- CaTlI3 (P21/m): r²SCAN+rVV10+SOC mean atomic volume 40.8 Å^3/atom
- Sn$_5$GeSi$_3$C (Cm, #8), -4.5% biaxial strain in the (001) plane: GGA-PBEsol mean atomic volume 23.4 Å^3/atom
- InGa$_2$AlSb$_4$ (R3m, #160): HISS+SOC mean atomic volume 30.0 Å^3/atom
- KInO$_2$ (R-3m, #166): GGA-PBEsol mean atomic volume 14.4 Å^3/atom
- Y$_3$Ag$_2$In (P4/mmm, #123): r²SCAN mean atomic volume 24.8 Å^3/atom
- Zn$_2$SnTe$_4$ (P-42m, #111): HSE mean atomic volume 32.4 Å^3/atom
- TiTeSe$_2$S$_2$ (P-1, #2), +2.4% biaxial strain in the (100) plane: HSE06+D3(BJ) mean atomic volume 22.9 Å^3/atom
- Ti$_2$RhNi (P4/mmm, #123): HSE mean atomic volume 13.9 Å^3/atom
- YTeF (R-3m, #166): GGA-PBEsol mean atomic volume 23.6 Å^3/atom
- HfFe$_5$ (F-43m, #216), +2.4% uniaxial strain along [110]: HSE mean atomic volume 14.0 Å^3/atom
- zinc tin nitride (R-3m, #166): PET-OMat-S (machine-learned potential) mean atomic volume 11.6 Å^3/atom
- rhombohedral Se (R-3): PET-MAD-S 1.6+D3(BJ) (machine-learned potential) (remark: doubtful: it relaxed to a cell whose proportions differ from the given one's by over 8%) mean atomic volume 27.5 Å^3/atom; vs lab value: volume = 27.51 Å³/atom (diffraction)
- Sc$_6$TeO$_{12}$ (R-3, #148): SOGGA mean atomic volume 11.2 Å^3/atom
- CaCl2-type GeO2 (Pnnm), at 4.5 GPa: MACE-MPA-0 (machine-learned potential) mean atomic volume 9.5 Å^3/atom; vs lab value: GeO2 (P42/mnm) at ambient pressure: volume = 9.22 Å³/atom (diffraction)
- Ca$_3$YLu$_2$Rh$_6$ (Cmmm, #65): PET-OMAD-S (machine-learned potential) mean atomic volume 18.9 Å^3/atom
- Mg$_4$ScAg (P4/mmm, #123): GGA-PBEsol mean atomic volume 20.9 Å^3/atom